Computed values

| compound | space group | case | theory | remark | result | observed |
|---|---|---|---|---|---|---|
| CuPt-ordered GaP0.5As0.5 | - | (11-20) facet, 3.9 Å thick | PBEsol | - | average nearest-neighbor distance 2.322 angstrom; distance between the top and bottom atomic planes of the slab 2.587 angstrom; shortest nearest-neighbor distance 2.285 angstrom | - |
| ordered GeSb2Se0.5Te3.5 | Cm | freestanding sheet, 1L nanosheet | HSE06 | doubtful | conduction band minimum below the vacuum level 4.0 eV | - |
| LiInNb2N4 | F222 | - | PBEsol | - | unit-cell parameter a 6.157 angstrom; lattice constant b 6.159 angstrom; unit cell dimension c 8.896 angstrom; density ρ 7.159 g/cm3; average nearest-neighbor distance 2.177 angstrom; average distance from Nb to its 6 nearest neighbors 2.184 angstrom | - |
| SnPt2Se6 | R-3 | neutral Pt-on-Se antisite, 36-atom cell, from the pure elements | PET-MAD-S 1.6 (machine-learned potential) | doubtful: it includes the strain energy of another functional's geometry | formation energy 1.2 eV | - |
| ZnTi4As4Se | I4/mmm | - | rev-vdW-DF2 | doubtful: it includes the strain energy of another functional's geometry | formation energy -0.5 eV atom⁻¹ | - |
| ordered Cd0.5Zn0.5O | P3m1 | (11-20) facet, 6.9 Å thick | PBE | - | average nearest-neighbor distance 1.987 angstrom; distance between the top and bottom atomic planes of the slab 5.471 angstrom; shortest nearest-neighbor distance 1.886 angstrom | - |
| GeSi5N8 | F-43m | - | HSE06 | - | theoretical largest energy gap near the Fermi level 4.836 eV; theoretical gap between the highest occupied and lowest unoccupied levels 4.836 eV | - |
| PtCuAl4 | I422 | (100) surface, 9.1 Å film | PBEsol | - | average nearest-neighbor distance 2.497 angstrom; distance between the top and bottom atomic planes of the slab 7.593 angstrom; shortest nearest-neighbor distance 2.466 angstrom | - |
| 1T-SnSSe | - | freestanding sheet, N = 4 layers | PBE+D3(BJ) | - | energy of cleavage 0.4 J/m² | - |
| ordered Ga0.5Al0.5As0.5Sb0.5 | Pmm2 | Sn atom occupying a Ga lattice site (Sn_Ga), on 1 of 8 sublattice sites | PBE+D3 | doubtful: it includes the strain energy of another functional's geometry | substitution energy 0.9 eV | - |
| In2Ga3As5 | Imm2 | (100) surface, 6.3 Å film | PBE | - | average nearest-neighbor distance 2.529 angstrom; distance between the top and bottom atomic planes of the slab 4.781 angstrom; shortest nearest-neighbor distance 2.470 angstrom | - |
| TaMoSe4 | P-6m2 | Nb atom occupying a Ta lattice site (Nb_Ta), on 1 of 4 sublattice sites | PET-OMAD-S (machine-learned potential) | doubtful: it includes the strain energy of another functional's geometry | substitution energy -0.1 eV | - |
| C54 TiSi2 | - | (001) facet, 8.5 Å thick | r²SCAN | - | surface energy per unit area 2.0 J/m² | - |
| CdS | R3m | N substituting for S (site 3 of 7), 14.3% N | PBEsol | - | total spin moment ms of the cell 0.954 μ_B; maximum spin magnetic moment on a single atom 0.515 μ_B | - |
| Hf2ZrS6 | C2/m | freestanding sheet, N = 2 layers | vdW-DF-cx | - | conduction band minimum below the vacuum level 5.4 eV | - |
| MoSeTe | P-3m1 | freestanding sheet, N = 4 layers | r²SCAN | - | ionization potential (IP) 5.1 eV | - |
| ordered ZrSSe0.5Te0.5 | Pm | freestanding sheet, N = 2 layers | PBE | doubtful | average DOS within approximately ±0.2 eV of the Fermi level 0.129 states/eV per atom | - |
| ordered W0.5Mo0.5SSe | P1 | neutral vacant S site (Va_S) (site 3 of 4), 24-atom host supercell | LDA | - | theoretical largest energy gap near the Fermi level 0.513 eV; theoretical gap between the highest occupied and lowest unoccupied levels 0.513 eV | W0.5Mo0.5SSe (alloy, P63/mmc): optical gap = 1.74 eV (nanostructure, UV-Vis absorbance) |
| Ba2PCl | R-3m | (11-20) facet, 11.4 Å thick | MACE-MPA-0 (machine-learned potential) | - | surface energy per unit area 0.6 J/m² | - |
| TaMoCo2 | Pmmm | - | PBE | doubtful: it includes the strain energy of another functional's geometry | formation energy 0.0 eV atom⁻¹ | - |
| Pt5PdSi3 | C2 | (100) surface, 6.1 Å film | PET-OMat-S (machine-learned potential) | - | surface energy per unit area 1.3 J/m² | - |
| olivine-type LiMnAsO4 | - | - | HSE06 | not the ground state | magnetic moment per atom 0.7 μB/atom | - |
| Sn2SiGeO8 | Immm | - | rigid-ion Morse (force field) | - | VRH shear modulus G 129.4 GPa; Young's modulus (Voigt–Reuss–Hill average) 331.8 GPa; maximum phonon frequency at Γ (simulation cell) 939.5 1/cm; alloy formation enthalpy from the Cmmm parent compounds SnSiO4 and SnGeO4 7.380 meV atom⁻¹; Hill-averaged Poisson ratio 0.282; vL (polycrystal) 8.272 km/s | - |
| Bi2AsSbSe3Te3 | - | freestanding sheet | r²SCAN | doubtful: it includes the strain energy of another functional's geometry | formation energy -0.2 eV atom⁻¹ | - |
| lonsdaleite-type Sn | - | (0001) facet, 11.4-Å-thick slab passivated with hydrogen | r²SCAN | - | conduction band minimum below the vacuum level 4.5 eV | - |
| α-NaS | - | - | r²SCAN | - | average volume per atom 22 A^3/atom | NaS (R-3m): volume = 26.23 Å³/atom (diffraction) |
| 1T-HfS2 | P-3m1 | freestanding sheet, N = 2 layers | LDA | - | ionization potential (IP) 6.6 eV | - |
| CaMgTe2 | P3m1 | - | PBEsol | - | VRH shear modulus G 4.65 GPa; Young's modulus (Voigt–Reuss–Hill average) 13.27 GPa; elastic stiffness c11 37.08 GPa; elastic stiffness c12 25.02 GPa; elastic stiffness c13 26.09 GPa | - |
| HfWN2 | P-6m2 | C atom occupying a N lattice site (C_N), on 1 of 18 sublattice sites | WC | - | average DOS within approximately ±0.4 eV of the Fermi level 0.327 states/eV per atom | - |
| ordered Mg0.6Zn0.4O | C2/m | (100) facet, 8.7 Å thick | LDA | doubtful: it includes the strain energy of another functional's geometry | surface energy per unit area 3.1 J/m² | - |
| Ga2SbBi | R3m | (11-20) surface, 9.0 Å film | PBE | - | ionization potential (IP) 4.3 eV | - |
| face-centered cubic Pd | - | (111) facet, 8.9 Å thick | revPBE | doubtful: it includes the strain energy of another functional's geometry | surface energy per unit area 1.2 J/m² | Pd (fcc, Fm-3m): mean surface energy = 2.1 J/m² |